Calculated properties

Calculations on Cs4 Ni1 O4 (space group C2/m, No. 12) with PET-OMat-S (machine-learned potential) (remark: doubtful: it relaxed to a cell whose proportions differ from the given one's by over 8%) yield a volume of 26.0 Å³/atom. Calculations on La3 Mg1 Mn1 (space group Pm-3m, No. 221) with r2SCAN-L yield a volume of 30.4 Å³/atom. Calculations on In4 O8 Si1 (space group C2/m, No. 12) (at a pressure of 16 GPa) with GGA-PBEsol yield a volume of 11.3 Å³/atom. With PET-MAD-S 1.6+D3(BJ) (machine-learned potential), we obtain for C<sub>26</sub>H<sub>10</sub>F<sub>4</sub>S<sub>4</sub> (space group P2<sub>1</sub>/c, No. 14) (at a pressure of 2 GPa) a volume of 10.2 Å³/atom. Experimentally, C26H10F4S4 (P21/c) at ambient pressure has a volume of 11.46 Å³/atom (113 K, diffraction). With rev-vdW-DF2, we obtain for Se1 Te3 W2 (space group Pm, No. 6) (+2.25% (001) biaxial strain) a volume of 25.6 Å³/atom. Calculations on Ru1 Y1 (space group Pm-3m, No. 221) with r²SCAN yield a volume of 19.5 Å³/atom. With HSE, we obtain for Ag1 Cd1 S4 Sb1 (space group I-4, No. 82) a volume of 27.4 Å³/atom. With r²SCAN, we obtain for BaSr2Ti3O9 (space group P4/mmm) (+0.5% biaxial strain in the (100) plane) a volume of 12.3 Å³/atom.